Simulation summary

Formula & Symmetry & Case & Method & Remark & Result & observed \\
\hline
AgO & P42/mmc & - & r²SCAN & - & volume 14.5 Å³/atom & AgO (C2/c): volume 13.31 Å³/atom (diffraction) \\
scandium fluoride (ScF$_3$) & Pm-3m, No. 221 & - & BLYP & - & volume 17.0 Å³/atom & volume 16.15 Å³/atom (300 K, diffraction) \\
CoFe intermetallic & Cmmm, No. 65 & under uniaxial strain of +4.5% in the [100] direction, other dimensions fixed & GGA-PBEsol & - & magnetic moment 2.20 μB/atom & unstrained Fe0.5Co0.5 (Pm-3m): saturation moment per atom 2.42 μB (magnetization) \\
moissanite-6H (SiC) & - & starting from P63mc structure 2 & GW (G₀W₀@PBE) & - & calculated smallest direct gap 4.089 eV & SiC (3C, F-43m): smallest direct gap 6.0 eV (298 K) \\
B$_2$NSb & P-4m2, No. 115 & - & GGA-PBE & - & volume 12.1 Å³/atom & - \\
paraelectric SbSI & - & [010] axis strained uniaxially by +2.4% & r2SCAN+rVV10 & - & volume 30.4 Å³/atom & unstrained SbSI (Pnma): volume 29.49 Å³/atom (diffraction) \\
indium scandium oxide (InSc$_3$O$_6$) & Cm, No. 8 & +3.6% isotropic strain within the (010) plane & PET-MAD-S 1.6 (machine-learned potential) & - & volume 13.0 Å³/atom & - \\
PdAuSn$_8$ intermetallic & C222, No. 21 & - & WC & doubtful: it includes the strain energy of another functional's geometry & formation energy -0.18 eV/atom & - \\
PdSe & Fm-3m & - & r²SCAN & - & volume 18.1 Å³/atom & PdSe (P42/mbc): volume 19.50 Å³/atom (153 K, diffraction) \\
PdAuSn$_2$ intermetallic & P-3m1, No. 164 & [0001] axis strained uniaxially by -0.75% & rSCAN & - & density of states within about 0.2 eV of the Fermi level 0.359 states/eV per atom; mean Fermi velocity 9.542 10⁵ m/s & - \\
rhodium cobalt tin phosphide (Rh$_3$Co$_2$Sn$_2$P) & Pbam, No. 55 & - & GGA-PBE & - & formation energy -0.28 eV/atom & - \\
lead tin selenide (PbSnSe$_2$) & R-3m, No. 166 & - & GGA-PBE & - & density 6.942 g/cm³; mean distance to the nearest neighbour 3.054 Å; lattice constant a 4.341 Å; lattice constant c 21.28 Å; mean distance from the Se site to its 6 nearest neighbours 3.070 Å & - \\
NiO & R-3m & +5.4% shear strain between [1-100] and [0001] & GGA-PBEsol & - & largest spin moment on one atom 1.258 μB; energy relative to the unstrained cell 8.105 meV/atom; shear stress 5.463 GPa & unstrained NiO (rhombohedral, R-3m): ordered moment 2 μB (for Ni, neutron diffraction) \\
ZnSnSeTe & R3m, No. 160 & - & PET-OMat-S (machine-learned potential) & without LO-TO splitting & highest zone-center phonon 219 cm-1 & - \\
Mg$_3$GeO$_4$ & Cm, No. 8 & - & vdW-DF & doubtful & hole mass (harmonic mean over directions) 2.027 m_e & - \\
SrAl2TiO6 & R32 & - & PW91 & - & electron effective mass 1.39 m_e & - \\